Benchmark for Cu12Sb4S13 (I-43m)

Density: measured: 4.99 g/cm³ (tetrahedrite, calculated from X-ray cell); 5.024 g/cm³ (tetrahedrite, 298 K, X-ray diffraction); 4.97 g/cm³ (tetrahedrite, natural mineral) | calculated: r2SCAN 5.06 g/cm³
Bulk modulus: measured: 56.4 GPa (cubic tetrahedrite, low-pressure region, synchrotron X-ray diffraction in diamond anvil cell) | calculated: vdW-DF2 46.7 GPa; BEEF-vdW 48 GPa; BLYP 46.6 GPa
Formation energy: measured: -929 kJ/mol, or -0.332 eV per atom (formation enthalpy, at 298 K, by electromotive force measurements) | calculated: PBE0 -0.311 eV/atom; LDA -0.27 eV/atom; HSE06 -0.311 eV/atom; revPBE+D3 -0.195 eV/atom; PBEsol -0.25 eV/atom; SCAN -0.28 eV/atom; PBE -0.23 eV/atom; rVV10 -0.262 eV/atom; r2SCAN -0.311 eV/atom; OFR2 -0.259 eV/atom; BLYP -0.258 eV/atom; r2SCANh -0.334 eV/atom; r2SCAN+rVV10, corrected for spin-orbit coupling -0.307 eV/atom; HSE06+D3 -0.277 eV/atom